Computed values

Task: estimate the WC result for FeNi3Si2 (space group P-3m1) (under an applied pressure of 3 GPa).
Answer: total magnetic moment per atom 0.1 Bohr magnetons per atom

Task: estimate the vdW-DF-cx result for L12 TaRh3.
Answer: heat of formation -0.6 eV/atom

Task: estimate the PBEsol result for 15R-SiC (space group R3m) (+0.5% biaxial strain in the (0001) plane).
Answer: electron band mass 0.34 m_0
Experiment gives unstrained SiC (15R, R3m) an electron mass of 1 m_e.

Q: What does PBE give for InGa3As2Sb2 (space group Cmm2) (-1% biaxial strain in the (001) plane)?
A: The softest optical mode frequency at q = 0 (negative if unstable) is 49.27 cm^-1.

Q: What does PET-MAD-S 1.6 (machine-learned potential) give for LiRuIn2 (space group Fm-3m)?
A: The longitudinal wave velocity of the polycrystalline aggregate is 4.308 km s⁻¹, the polycrystalline shear wave velocity is 2.154 km s⁻¹ and the elastic Debye temperature θD is 280.4 K.

Task: estimate the rSCAN result for SiGe (space group Ama2) (+1.5% shear strain between [001] and [010]).
Answer: theoretical E_gap 0.6 eV
Measurements on Si0.5Ge0.5 (alloy, amorphous) find an optical gap of 1.43 eV (film, hydrogenated a-Si,Ge:H, about 50 at.% Ge, magnetron sputtered, Tauc plot).

Q: What does r2SCAN give for ScInN2 (space group Pmn2_1) (uniaxial strain ∥ [001]: +1.6%)?
A: The lattice parameter along the a axis is 3.480 Å, the unit-cell parameter b is 6.892 Å, the unit cell dimension c is 5.012 Å, the D_calc is 5.187 g cm⁻³, the average distance from each atom to its closest neighbor is 2.115 Å and the d_min(N–first shell) is 2.096 Å.

Q: What does MACE-MPA-0 (machine-learned potential) give for RbLaZr2O6 (space group Amm2)?
A: The softest optical mode frequency at q = 0 (negative if unstable) is -36.26 cm^-1.

Q: What does LDA give for rhombohedral graphite (carbon) (starting from the C2/m structure)?
A: The Voigt–Reuss–Hill shear modulus is 122.8 GPa, the modulus of elasticity (Hill average) is 297.3 GPa, the E − E(diamond structure) is 13.41 meV per atom and the VRH Poisson's ratio is 0.211.
In the lab, C (diamond, Fd-3m) shows a shear modulus of 535 GPa (isotropic average), a Young's modulus of 1140 GPa (approximate) and a Poisson's ratio of 0.07 (indenter).

Task: estimate the SevenNet-0 (machine-learned potential) result for BaNi4PbSi2 (space group P-6m2).
Answer: softest optical mode frequency at q = 0 (negative if unstable) 43.34 cm^-1

Q: What does optB88-vdW give for W2Mo2Ge3Si5 (space group Pm)?
A: The heat of formation is 0.0 eV/atom.

Q: What does revTPSS give for In2GaAs3 (space group I-4m2) (+3% isotropic strain within the (001) plane)?
A: The atomic volume is 27 Å3/atom.

Task: estimate the PBEsol result for YSc2N3 (space group P-3m1) (+1% isotropic strain within the (0001) plane).
Answer: theoretical E_gap 0.0 eV

Task: estimate the LDA result for rutile germanium(IV) oxide (uniaxial strain ∥ [100]: -1%).
Answer: total energy per atom referenced to zero strain 0.448 meV per atom and longitudinal stress in uniaxial tension (+) or compression (−) -1.672 GPa

Q: What does PBE give for L10 MnGa (under an applied pressure of 6 GPa)?
A: The total magnetic moment per atom is 1.2 Bohr magnetons per atom.

Q: What does r2SCAN+D3(BJ) give for metallic silver (Ag)?
A: The elastic tensor component C44 is 52.24 GPa, the VRH Poisson's ratio is 0.366, the longitudinal wave velocity of the polycrystalline aggregate is 3.882 km s⁻¹, the polycrystalline shear wave velocity is 1.785 km s⁻¹ and the elastic Debye temperature θD is 233.3 K.
Measurements on it find a C44 of 45.5 GPa (single crystal, 298 K), a Poisson's ratio of 0.37 (polycrystal, 295 K), a longitudinal speed of sound of 3650 m/s, or 3.65 km/s (298 K), a transverse speed of sound of 1690 m/s (fcc) and a Debye temperature of 215 K (representative value).

Task: estimate the MACE-MPA-0 (machine-learned potential) result for AlInPSb (space group Pmm2).
Answer: atomic volume 28 Å3/atom

Task: estimate the PBE result for a two-dimensional crystal of In2SeS.
Answer: softest optical mode frequency at q = 0 (negative if unstable) 38.83 cm^-1

Q: What does PBE+U give for Li3Mn2Ni5O12 (space group C2)?
A: The total magnetic moment per atom is 0.6 Bohr magnetons per atom.

Q: What does PBE give for cadmium monosulfide (CdS) (space group P6_3mc) (cell parameters taken from CdSe)?
A: The bulk elastic modulus is 27 GPa.
In the lab, unstrained CdS (wurtzite, P63mc) shows a bulk modulus of 62 GPa (298 K).

Task: estimate the PET-MAD-S 1.6 (machine-learned potential) result for TlGaPAs (space group Pmm2).
Answer: softest optical mode frequency at q = 0 (negative if unstable) 51.68 cm^-1

Q: What does PET-OMat-S (machine-learned potential) give for Hg3Zn5Se8 (space group P3m1)?
A: The elastic tensor component C44 is 18.68 GPa.

Task: estimate the PBE0 result for GaAlO3 (space group R-3) (remark: doubtful: it includes the strain energy of another functional's geometry).
Answer: relative energy E_rel (reference: R3c ordering) 12.43 meV per atom

Q: What does PBE give for HfSi3O8 (space group C2/m)?
A: The theoretical E_gap is 3.4 eV.